DFT results

Q: What does PET-MAD-S 1.6 (machine-learned potential) give for β-NiAl (-3% biaxial strain in the (110) plane)?
A: The volume is 11.2 Å^3/atom.
In experiments on unstrained NiAl (Pm-3m), the volume is 11.96 Å³/atom (diffraction).